DFT results

Experiment gives bulk Li2O3Zr (C2/c) a smallest direct gap of 5.5 eV (powder, UV-vis diffuse reflectance). According to HSEsol, a (100) slab of Li2O3Zr in #65 (film 8.4 angstroms in thickness) has a calculated direct gap Eg,dir of 5.628 eV.
According to hybrid DFT (HSE06), Se3SrZr in #62 has a calculated direct gap Eg,dir of 0.813 eV.
According to N12-SX, a (11-20) slab of AsLaSSr in #160 (film 8.6 angstroms in thickness) has a calculated direct gap Eg,dir of 1.705 eV.
At the sX-LDA level, a (110) slab of LiSe2Tl in #122 (film 8.4 angstroms in thickness) shows a calculated direct gap Eg,dir of 1.791 eV.
According to TM, the (010) surface of CoPTe in Pca21 (5.8 Å film) has a calculated direct gap Eg,dir of 0.614 eV.
According to hybrid DFT (HSE06), a (010) slab of BeSe2Zn in #26 (film 19.8 angstroms in thickness) has a calculated direct gap Eg,dir of 3.386 eV.
According to HSE12, a two-dimensional crystal of BrPoRh in #12 (2L) has a calculated direct gap Eg,dir of 2.177 eV.
At the DFT (r2SCAN) level, a (110) slab of BCo in #62 (film 6.5 angstroms in thickness) (remark: doubtful: the gap is so narrow that the bands may be crossed or inverted) shows a calculated direct gap Eg,dir of 0.031 eV.
According to sX-LDA, a (11-20) slab of CGe2Si7 in #160 (film 3.7 angstroms in thickness) has a calculated direct gap Eg,dir of 0.384 eV.
At the DFT (PBEsol) level, CsS3 in #2 shows a calculated direct gap Eg,dir of 1.651 eV.
According to hybrid DFT (HSE06), the (11-20) surface of BaPd2Ge in P63/mmc (4.4 Å film) (remark: doubtful) has a calculated direct gap Eg,dir of 0.373 eV.
At the hybrid DFT (HSE06) level, the (11-20) surface of CdInSbSe in R3m (13.4 Å film) shows a calculated direct gap Eg,dir of 1.339 eV.
At the hybrid DFT (HSE06) level, the (010) surface of CdHgZn2Te4 in Cm (8.8 Å film) shows a calculated direct gap Eg,dir of 2.222 eV.
At the HSE12+SOC level, Br2ClInSr in #11 shows a calculated direct gap Eg,dir of 3.987 eV.
At the HISS level, a (100) slab of MgNa2Se4Sn in #82 (film 10.3 angstroms in thickness) shows a calculated direct gap Eg,dir of 3.088 eV.
At the HISS+SOC level, AcCsTe2 in #166 shows a calculated direct gap Eg,dir of 2.813 eV and a hole conductivity effective mass (directional harmonic mean) of 0.434 m₀.
At the HISS level, a (100) slab of beta-O2Pt in #58 (film 8.9 angstroms in thickness) shows a calculated direct gap Eg,dir of 0.999 eV.
According to TASK, a (11-20) slab of Ba2BiLi2Sb in #187 (film 12.3 angstroms in thickness) has a calculated direct gap Eg,dir of 1.688 eV.
According to HSE06+D3(BJ), a sheet of BiSbSeTe2 in R-3m (1 layer) has a calculated direct gap Eg,dir of 1.463 eV and a hole conductivity effective mass (directional harmonic mean) of 0.290 m₀.
According to HSE06+D3, a sheet of TeP2O6F2 in P-3 (1 layer) has a calculated direct gap Eg,dir of 5.362 eV.
According to HISS, the (101) surface of MgZrN2 in I41/amd (4.0 Å film) has a calculated direct gap Eg,dir of 3.337 eV.
According to hybrid DFT (HSE06), PbSnS2 in P-3m1 has a calculated direct gap Eg,dir of 0.181 eV.
At the HSE12 level, a (010) slab of CaCd2Cs2S4 in #12 (film 4.2 angstroms in thickness) shows a calculated direct gap Eg,dir of 3.054 eV.
According to DFT (PBEsol), CdSe2TeZn2 in #156 has a calculated direct gap Eg,dir of 0.502 eV.